Calculated properties

## La₃RuZn₂ (P4/mmm), -1.6% (001) biaxial strain
r2SCAN meta-GGA results
unit-cell parameter a: 3.576 Å
cell length c: 11.68 Å
crystallographic density Dx: 7.210 g/cm³
average nearest-neighbor distance: 3.130 Å
minimum distance from Ru to its nearest neighbors: 3.074 Å
largest Ru–ligand distance in the first coordination shell: 3.074 Å

## Zn₂HgO₃ (C2/m)
HSE06 hybrid DFT results
unit-cell parameter a: 3.152 Å
cell length c: 25.41 Å
crystallographic density Dx: 8.646 g/cm³
average nearest-neighbor distance: 2.050 Å
mean interatomic distance between zinc and its 6 nearest neighbouring atoms: 2.144 Å

## NbZr2C (Cmcm)
GGA-PBEsol results
unit-cell parameter a: 3.137 Å
length of lattice vector b: 10.91 Å
cell length c: 7.576 Å
crystallographic density Dx: 7.364 g/cm³
average nearest-neighbor distance: 2.341 Å
minimum distance from C to its nearest neighbors: 2.201 Å

## Mg4RhPd2Au (R-3m), -2% uniaxial strain along [0001]
r2SCAN meta-GGA results
unit-cell parameter a: 4.491 Å
cell length c: 21.48 Å
crystallographic density Dx: 8.099 g/cm³
average nearest-neighbor distance: 2.646 Å
minimum distance from Rh to its nearest neighbors: 2.622 Å
largest Rh–ligand distance in the first coordination shell: 2.724 Å

## NbIr (P4/mmm), +0.8% (110) biaxial strain
r2SCAN meta-GGA results
unit-cell parameter a: 2.858 Å
cell length c: 3.902 Å
crystallographic density Dx: 14.86 g/cm³
average nearest-neighbor distance: 2.795 Å
minimum distance from Nb to its nearest neighbors: 2.795 Å
largest Nb–ligand distance in the first coordination shell: 2.858 Å
expt.: unstrained NbIr (L1_0, P4/mmm): density 15.2 g/cm³; unstrained NbIr (P4/mmm): a = 2.85, c = 3.861 Å (diffraction)

## hafnia (HfO₂) (P4₂/nmc), +1% uniaxial deformation along [110]
r2SCAN meta-GGA results
unit-cell parameter a: 3.590 Å
cell length c: 5.195 Å
crystallographic density Dx: 10.44 g/cm³
average nearest-neighbor distance: 2.063 Å
minimum distance from Hf to its nearest neighbors: 2.063 Å
largest Hf–ligand distance in the first coordination shell: 2.063 Å
expt.: unstrained HfO2 (tetragonal, P42/nmc): density 10.1 g/cm³

## Fr₂KYI₆ (Fm3̄m)
r2SCAN meta-GGA results
unit-cell parameter a: 12.70 Å
crystallographic density Dx: 4.330 g/cm³
average nearest-neighbor distance: 3.341 Å

## MgAg2SiSe4 (I-42m), -1.5% uniaxial strain along [001]
HSE06 hybrid DFT results
unit-cell parameter a: 5.815 Å
cell length c: 11.97 Å
crystallographic density Dx: 4.793 g/cm³
average nearest-neighbor distance: 2.419 Å
minimum distance from Se to its nearest neighbors: 2.286 Å
largest Se–ligand distance in the first coordination shell: 2.647 Å